Calculated properties

Q: What does MACE-MPA-0 (machine-learned potential) give for CsAgCl2 (space group R-3m)?
A: The cell volume per atom is 49 Å³ per atom.
Experiment gives CsAgCl2 (Cmcm) a volume of 29.84 Å³/atom (diffraction).

Task: estimate the LDA result for Au3TaSeTe3 (space group R3m).
Answer: cell volume per atom 28 Å³ per atom

Task: estimate the LAK result for HgBe3S2Se2 (space group Pmm2).
Answer: cell volume per atom 19 Å³ per atom

Task: estimate the PBEsol result for TiIrRhIn (space group I-4m2).
Answer: cell volume per atom 15 Å³ per atom